When Au3Li4 [Immm] is calculated with PET-OMat-S (machine-learned potential), the Hill-averaged shear modulus G_H is 18.19 GPa, the Young's modulus (Voigt–Reuss–Hill average) is 48.85 GPa, the ν_H is 0.343, the v_L (polycrystal) is 2.817 km/s, the polycrystalline shear wave velocity is 1.378 km/s and the θ_D from the mean sound velocity is 185.5 K.
When Ba2Pd3O5 [Cmmm] is calculated with HSE06 (remark: doubtful), the theoretical direct band gap is 1.274 eV.
When Ba2CuAg3O4 [C2/m] (+2.4% biaxial strain in the (001) plane) is calculated with PBEsol, the theoretical electronic band gap is 1.64 eV.
When CdZn4Se2Te3 [C2/m] (at 1.5 GPa) is calculated with PET-OMat-S (machine-learned potential), the V/N is 23.0 A^3/atom.
When Pb3HgTe4 [P4/mmm] is calculated with HSE06 (remark: doubtful: it includes the strain energy of another functional's geometry), the ΔE_f is -0.33 eV per atom.
When NaSbSe2 [R-3m] is calculated with PET-OMat-S (machine-learned potential), the Hill-averaged shear modulus G_H is 20.11 GPa, the Young's modulus (Voigt–Reuss–Hill average) is 50.85 GPa, the C11 is 72.29 GPa, the C12 is 21.60 GPa, the C13 is 22.26 GPa and the C33 is 50.58 GPa.
We ran LDA on B2 MnPd [Pm-3m] (+2.4% biaxial strain in the (001) plane) (remark: not the ground state) and found that its net magnetic moment μ is 2.17 μ_B/atom.
We ran PET-OMat-S (machine-learned potential) on WO3 [Pm-3m] (at 5 GPa) and found that its V/N is 14.0 A^3/atom. Experimentally, WO3 (P21/c) at ambient pressure has a volume of 13.24 Å³/atom (diffraction).
When HfVS3Te [P3m1] (+1.5% biaxial strain in the (0001) plane) is calculated with rev-vdW-DF2, the V/N is 22.5 A^3/atom.
We ran r2SCAN on NiAg5In4 [C2/m] (+2.4% biaxial strain in the (001) plane) and found that its longest Ni bond length in the first coordination shell is 2.731 Å and its strain perpendicular to the (001) plane is -2.304 %.
When Nb2WVS8 [Pmm2] is calculated with HSE06+D3(BJ) (remark: doubtful), the near-E_F spin polarization is -17.56 %.
When PtNiCu3Al5 [Cm] is calculated with PET-OMat-S (machine-learned potential), the V/N is 14.2 A^3/atom.
We ran SevenNet-l3i5 (machine-learned potential) on Mn3Co4Ge [P4/mmm] (remark: doubtful: it relaxed to a cell whose proportions differ from the given one's by over 8%) and found that its minimum optical phonon frequency ω_min at the Γ point (imaginary modes negative) is 92.78 1/cm.
When Mg7Sn [P-6m2] is calculated with r2SCAN, the ρ is 2.675 g/cm3, the average nearest-neighbour interatomic distance is 3.136 Å, the a is 6.300 Å, the c is 5.216 Å and the average distance from the Sn site to its 12 nearest neighbors is 3.169 Å.
When As4Te3 [R-3m] (+0.8% biaxial strain in the (0001) plane) is calculated with PET-OMAD-S (machine-learned potential), the V/N is 25.0 A^3/atom.
When C6HF5O [Cc] (-3% uniaxial strain along [100], other dimensions held) is calculated with r2SCAN+D3(BJ)-ATM (remark: doubtful), the directionally averaged hole effective mass (harmonic mean) is 7.403 mₑ.
We ran PBEsol+SOC on Sc2MnAuC [P4/mmm] (remark: not the ground state; doubtful) and found that its maximum site-projected spin moment is 1.340 Bohr magnetons.
We ran LDA on scandium monophosphide [P63/mmc] (remark: doubtful: it includes the strain energy of another functional's geometry) and found that its ΔE_f is -1.44 eV per atom. When ScP (Fm-3m) is measured, the formation enthalpy is -343 kJ/mol, or -1.78 eV/atom (298 K, Knudsen effusion at 1767-2209 K).
We ran HSE06+D3(BJ) on As2SSe2 [C2/m] and found that its theoretical direct band gap is 1.282 eV, its directionally averaged hole effective mass (harmonic mean) is 0.427 mₑ and its median photon energy hν for optical transitions is 3.539 eV.
When Hg2MgZnSe4 [Fmm2] is calculated with TPSSh, the theoretical electronic band gap is 1.07 eV.
When Sc3AlO6 [R3] is calculated with evGW0@r2SCAN, the theoretical electronic band gap is 7.29 eV.
We ran LDA on IrNi3Ge2Si2 [Amm2] (remark: doubtful: it includes the strain energy of another functional's geometry) and found that its ΔE_f is -0.36 eV per atom.
When PdNi2InSb [P3m1] is calculated with r2SCAN, the a is 4.200 Å, the c is 5.351 Å, the ρ is 9.350 g/cm3 and the average nearest-neighbour interatomic distance is 2.559 Å.
When ZrNbFe3Co [R3m] is calculated with PBEsol, the a is 4.741 Å, the c is 11.96 Å, the ρ is 8.784 g/cm3 and the average nearest-neighbour interatomic distance is 2.514 Å.